r²SCAN gives La₄Ge₂SSe (Cmmm, orthorhombic) (at p = 2 GPa) a density of states within about 0.2 eV of the Fermi level of 0.248 states/eV per atom.

As measured, unstrained Si (Fd-3m) has a volume of 20.02 Å³/atom (298 K, diffraction). GGA-PBEsol gives hexagonal diamond Si (-1.2% (112̄0) biaxial strain) a volume of 19.7 Å³/atom.

GGA-PBEsol gives RhPt₆Ag₃ intermetallic (P3m1, trigonal) a density of states within about 0.2 eV of the Fermi level of 1.105 states/eV per atom, a spin polarisation near the Fermi level of 1.21 % and a largest spin moment on one atom of 0.202 μB.

r²SCAN predicts that V₄Pt₅Pd intermetallic (P4/mmm, tetragonal) has a volume of 14.2 Å³/atom.

optPBE-vdW gives KCO₂H (Cmcm, orthorhombic) (-1% (100) biaxial strain) an energy relative to the unstrained cell of 0.518 meV/atom and a mean in-plane stress, positive in tension of -0.347 GPa.

rev-vdW-DF2 predicts that Au2InGa2 (P63/mmc) (+3% uniaxial strain along [0001]) has a density of states within about 0.2 eV of the Fermi level of 0.342 states/eV per atom and a uniaxial stress, positive in tension of 3.193 GPa.

GGA-PBEsol gives rubidium potassium hafnium chloride (RbKHfCl₆) (I4̄, tetragonal) an elastic constant C33 of 16.06 GPa, an elastic constant C44 of 3.60 GPa, a Poisson's ratio (Hill average) of 0.322, a longitudinal speed of sound in a polycrystal of 2.228 km/s, a transverse speed of sound in a polycrystal of 1.141 km/s and an elastic Debye temperature of 124.8 K.

GGA-PBEsol gives FeIn₅ intermetallic (I4/mcm, tetragonal) a bulk modulus of 60 GPa.

HSE predicts that PtAl₄Ga intermetallic (P4/mmm, tetragonal) has a calculated band gap of 0.00 eV.

EAM (force field) predicts that CuPt intermetallic (Pmma, orthorhombic) has a bulk modulus of 173 GPa.

DFT-LDA predicts that In₂Al₆As₇P (P3m1, trigonal) has a hole mass (harmonic mean over directions) of 0.219 m_e.

GGA-PBEsol gives cesium magnesium tin silicide (Cs₄Mg₂SnSi) (Amm2, orthorhombic) a bulk modulus of 12 GPa.